{"formula": "A15 V₃Pt", "xc": "r2SCAN meta-GGA", "lowest optical phonon at the zone centre (negative if imaginary) [cm⁻¹]": 95.67}
{"formula": "ZrTa₂C₃", "sg": "P3̄m1, trigonal", "xc": "DFT (PBEsol)", "density of states within about 0.2 eV of the Fermi level [states/eV per atom]": 0.285}
{"formula": "hcp Mg", "sg": "P63/mmc", "case": "+1% biaxial strain in the (0001) plane", "xc": "PBE+D3", "volume [Å³/atom]": 22.4, "measured": "unstrained Mg (P63/mmc): volume 23.79 Å³/atom (diffraction)"}
{"formula": "HfZr₂C₃", "sg": "I4/mmm, tetragonal", "xc": "DFT (PBEsol)", "volume [Å³/atom]": 12.6}